At the PBE+U level, Eu$_{3}$Y$_{2}$Bi$_{3}$ (P6$_{3}$/mcm, hexagonal) shows a largest local spin magnetic moment μ$_{spin}$ of 6.830 μB.
According to GGA-PBE, ZrFeC$_{4}$ (I4/mmm, tetragonal) has a largest local spin magnetic moment μ$_{spin}$ of 0.600 μB.
According to r2SCAN0, CdMnTe$_{2}$ (Cm, monoclinic) (+3.6% [010] uniaxial strain) has a largest local spin magnetic moment μ$_{spin}$ of 4.507 μB.
At the GGA-PBEsol level, murdochite-type Mg$_{6}$MnO$_{8}$ shows a largest local spin magnetic moment μ$_{spin}$ of 2.777 μB.
At the r2SCAN meta-GGA level, Ba$_{2}$Cu$_{2}$VO$_{5}$ (Cmmm, orthorhombic) shows a largest local spin magnetic moment μ$_{spin}$ of 1.350 μB.
At the PBE+D3(BJ) level, Ti3ReS8 (P-6m2) shows a largest local spin magnetic moment μ$_{spin}$ of 0.142 μB.
At the DFT-LDA level, MnTi$_{2}$PbO$_{6}$ (R3, rhombohedral) shows a largest local spin magnetic moment μ$_{spin}$ of 4.457 μB.
In experiments on Cr2F5 (C2/c), the ordered moment is 3.59 μB (for Cr, the larger of two sites', assigned to Cr²⁺, at 2 K, by neutron diffraction, on a powder). At the LDA+U level, Cr$_{2}$F$_{5}$ (C2/c, monoclinic) (-2.25% [010] uniaxial strain) shows a largest local spin magnetic moment μ$_{spin}$ of 2.981 μB.